Calculated properties

B2 IrAl
functional: r2SCAN-L
ΔE$_f$: -0.9 eV atom⁻¹
experiment: formation enthalpy = -185.5 kJ/mol (powder, direct synthesis calorimetry)

PbVO$_2$(SeO$_3$)F (Pbca, #61)
functional: vdW-DF3-opt2
ΔE$_f$: -1.8 eV atom⁻¹

D024 HfPd$_3$ (P6$_3$/mmc, #194)
functional: optB88-vdW
ΔE$_f$: -0.9 eV atom⁻¹
experiment: formation enthalpy = -354 kJ/mol (powder, direct synthesis calorimetry)

Cs$_2$ZnGe$_3$Se$_8$ (P2$_1$2$_1$2$_1$, #19)
functional: r2SCAN+rVV10
ΔE$_f$: -0.8 eV atom⁻¹

CaCu5-type LaNi$_5$ (P6/mmm, #191)
functional: AM05
ΔE$_f$: -0.3 eV atom⁻¹
experiment: formation enthalpy = -158.9 kJ/mol (298 K)

Ag$_2$Nb(S$_2$)(P$_2$S$_6$) (Pnma, #62)
functional: rVV10
ΔE$_f$: -0.4 eV atom⁻¹

calcite-type CoCO$_3$
functional: hybrid DFT (HSE06)
ΔE$_f$: -1.5 eV atom⁻¹
experiment: formation enthalpy = -713 kJ/mol (298 K)

Fe$_3$Al$_2$Si$_3$O$_{12}$ (Ia$\bar{3}$d, #230)
functional: BLYP
ΔE$_f$: -2.3 eV atom⁻¹
experiment: formation enthalpy = -5263.6 kJ/mol, or -2.7277 eV/atom (almandine, 298.15 K)